Boltzmann equation in PET-MAD, on a structure that the potential relaxed and DFT didn't gives cubic magnesium zinc oxide (Mg<sub>7</sub>ZnO<sub>8</sub>) (Fm-3m) (temperature: 300) a four-phonon scattering fraction for heat-carrying phonons at 300 K (BTE, MLIP) of 6.3 %, a MFP below which phonons contribute 50% of κ<sub>lat</sub> at 300 K (ML potential, BTE) of 28.4 nm, a MLIP lattice thermal conductivity in the a direction at 300 K from the phonon BTE of 19.89 W/(m·K), a κ<sub>ph</sub>,b (300 K, MLIP + BTE) of 19.89 W/(m·K) and a κ<sub>L</sub>,c(300 K) from MLIP + phonon BTE of 19.89 W/(m·K). r2SCAN+rVV10 gives (CF4)(NOF3) (R3m) a magnetic moment per atom of 0.00 μB/atom. r2SCANh, of the electrons alone, at long wavelengths gives TiGeO3 (R-3) a double refraction of 0.329 and a refractive index of 2.213. r2SCAN meta-GGA gives Ac2O2(O2) (C2/m) a formation energy per atom of -3.09 eV atom⁻¹. DFT (PBEsol) gives K4AgAu (I422) a modulus of rigidity of 6 GPa and a Young modulus of 17 GPa. r2SCAN meta-GGA predicts that monoclinic silver bismuth sulfide (AgBi<sub>5</sub>S<sub>8</sub>) (C2/m) has a magnetic moment per atom of 0.00 μB/atom. r2SCAN meta-GGA predicts that orthorhombic GdFeCoNi<sub>3</sub> intermetallic (Amm2) has a largest atom-resolved magnetic moment of 7.19 Bohr magnetons, a J<sub>s</sub> of 0.21 T, an abs((N_↑ − N_↓)/(N_↑ + N_↓)) at E<sub>F</sub> of 56 % and a magnetic energy difference ΔE = E<sub>other</sub> − E<sub>FM</sub> (lowest-energy other order) of -35 meV per magnetic atom. r2SCAN meta-GGA gives the (100) orthorhombic NaPbMgInSe<sub>4</sub> surface (Imma) a surface energy of 0.33 J/m². Boltzmann equation in r2SCAN gives orthorhombic zinc germanium arsenide (Pna2<sub>1</sub>) a relative coherence contribution to the lattice thermal conductivity at 300 K (BTE, r2SCAN) of 1.17 %, a ratio of κ<sub>L</sub> in the most conductive direction to that in the least conductive at 300 K (Boltzmann transport, r²SCAN) of 1.03, a lattice contribution to the thermal conductivity along the least conducting axis at 300 K, calculated by solving the BTE with the r²SCAN functional of 16.45 W/(m·K), a r2SCAN Boltzmann-equation mean phonon linewidth relative to frequency at 300 K of 0.70 % and a lattice thermal conductivity (κ<sub>xx</sub> + κ<sub>yy</sub> + κ<sub>zz</sub>)/3 at 300 K in r2SCAN of 16.7 W/(m·K). As measured, ZnGeAs2 (I-42d) has a thermal conductivity of 11 W/(m K) (300 K). r2SCAN meta-GGA gives DyLuNi3P3O (P4/nmm) a formation energy per atom of -1.52 eV atom⁻¹. r2SCAN meta-GGA gives the (10-11) AlB2-type magnesium diboride surface an E<sub>vac</sub> − E<sub>F</sub> of 3.55 eV. DFT (PBEsol) gives trigonal Sc<sub>3</sub>Zr<sub>4</sub>Tc<sub>16</sub>Zn intermetallic (P3m1) a calculated bandgap energy of 0.00 eV. r2SCAN meta-GGA gives the (221) ZnB4Se3 surface (P-43m, #215) (remark: may be polar) a surface energy of 0.27 J/m². PBEsol, from the optical spectrum gives hexagonal zirconium nitride (P6<sub>3</sub>/mmc) (wavelength: 800, thickness: 10) a free-carrier plasma energy of 5.20 eV. Experimentally, ZrN (Fm-3m) has a plasma energy of 8.08 eV (film, Drude-Lorentz fit to a published dielectric function). AMSET without the carriers' screening of phonons (r2SCAN's bands fitted to HSE06's, with spin-orbit coupling) predicts that orthorhombic copper titanium selenide (Cu<sub>2</sub>TiSe<sub>3</sub>) (C222) (temperature: 600, bands: hse06, carriers: holes, doping: 19) has an AMSET-calculated hole mobility μ<sub>h</sub> at 600 K of 6 cm² V⁻¹ s⁻¹, an AMSET hole mobility along the second-best axis at 600 K of 5 cm² V⁻¹ s⁻¹, a polar optical phonon (POP) fraction of intrinsic hole scattering at 600 K of 92 %, a Fröhlich scattering rate for holes in the pristine material at 600 K of 115.8 per ps, a hole mobility at p = 10¹⁹ cm⁻³ and 600 K (AMSET) of 4 cm² V⁻¹ s⁻¹ and an electrical conductivity σ computed with AMSET for 10¹⁹ cm⁻³ hole doping at 600 K of 6 S/cm. DFT (PBEsol) gives a (311)-oriented surface of cubic lithium copper arsenide (LiCuAs) (F-43m) a surface energy of 0.83 J/m². r2SCAN+rVV10 predicts that the (210) cubic SbI<sub>4</sub> surface (P-43m) has a surface energy of 0.13 J/m². r2SCAN meta-GGA predicts that cubic actinium vanadium oxide (AcVO<sub>3</sub>) (Pm-3m) has a density of 8.71 g/cc, a formation energy with respect to competing phases of 7 meV per atom, a cohesive energy of 6.63 eV atom⁻¹ and a D(E<sub>F</sub>) of 0.21 per eV per atom. G₀W₀@r2SCAN gives tetragonal rubidium magnesium bromide (Rb<sub>2</sub>MgBr<sub>4</sub>) (I4/mmm) (start: r²SCAN) a minimum direct G0W0 band gap (r2SCAN starting point) of 7.07 eV and a direct QP gap minus fundamental QP gap (G_0W_0 from r2SCAN) of 0.31 eV. r2SCAN+rVV10 predicts that trigonal sodium calcium nitride (Na<sub>2</sub>Ca<sub>2</sub>N) (P-3m1) has a density of 1.64 g/cc, a formation energy with respect to competing phases of 14 meV per atom, a cohesive energy of 2.84 eV atom⁻¹ and a D(E<sub>F</sub>) of 0.34 per eV per atom. r2SCAN meta-GGA predicts that rhombohedral gadolinium yttrium nitride (GdYN<sub>2</sub>) (R-3m) has a modulus of rigidity of 121 GPa and a Young modulus of 292 GPa. r2SCAN meta-GGA gives orthorhombic lithium platinum germanide (Li<sub>3</sub>Pt<sub>4</sub>Ge) (Cmmm) a modulus of rigidity of 70 GPa and a Young modulus of 183 GPa. r2SCAN+rVV10 predicts that cubic lanthanum silicide (La<sub>4</sub>Si<sub>3</sub>) (I-43d) has a formation energy per atom of -0.77 eV atom⁻¹. r2SCAN+U predicts that rhombohedral lanthanum copper iron oxide (La<sub>2</sub>CuFeO<sub>6</sub>) (R-3) has a density of 6.94 g/cc and a formation energy with respect to competing phases of -4 meV per atom.